Relaxed structures from a DFT study of La on In's site in InSb (F-43m)

They can include metastable forms and reference structures, such as a clean host or a free molecule. Learned potentials proposed many of the starting structures, and made any amorphous part.

A periodic cell (In26LaSb27), relaxed in r2SCAN+rVV10 with forces of up to 0.13 eV/Å left:
54
Lattice="9.7811 0 -9.7811 0 9.7811 -9.7811 9.7811 9.7811 0" pbc="T T T"
Sb 11.257 11.551 -18.095
Sb 14.638 14.676 -17.927
Sb 17.763 17.965 -17.914
In 13.071 10.179 -16.266
In 16.282 13.071 -16.302
In 19.271 16.216 -16.168
Sb 11.343 8.241 -14.802
Sb 8.092 11.475 -14.722
Sb 11.409 14.663 -14.713
Sb 14.66 17.898 -14.669
Sb 14.815 11.434 -14.525
Sb 17.911 14.502 -14.494
In 13.011 6.652 -13.118
In 9.725 9.849 -13.094
In 13.035 13.069 -13.06
In 6.523 6.515 -13.026
In 9.771 3.075 -12.83
In 16.533 9.906 -12.821
Sb 11.427 17.945 -11.58
Sb 11.385 4.984 -11.492
Sb 4.834 11.482 -11.468
Sb 8.119 8.206 -11.433
Sb 14.673 8.221 -11.449
Sb 11.382 11.444 -11.44
Sb 14.846 14.492 -11.426
Sb 8.117 14.74 -11.441
Sb 18.368 11.069 -10.984
In 13.176 16.208 -10.065
In 6.741 3.063 -9.793
In 13.008 3.37 -9.834
In 16.218 6.53 -9.79
In 9.754 6.558 -9.809
In 13.029 9.818 -9.805
In 6.46 9.856 -9.832
In 9.739 13.09 -9.822
La 1.235 8.468 -8.547
Sb 8.071 4.98 -8.18
Sb 4.755 8.242 -8.218
Sb 11.386 8.19 -8.184
Sb 8.12 11.448 -8.176
Sb 14.632 11.473 -8.174
Sb 11.352 14.798 -8.208
In 3.219 3.366 -6.565
In 9.722 3.354 -6.562
In 13.004 6.552 -6.552
In 6.444 6.652 -6.558
In 9.764 9.817 -6.542
In 16.188 9.82 -6.49
Sb 4.854 4.977 -4.929
Sb 8.121 8.217 -4.899
Sb 11.389 11.474 -4.934
In 9.769 6.518 -3.351
In 13.059 9.823 -3.361
In 6.487 3.335 -3.292
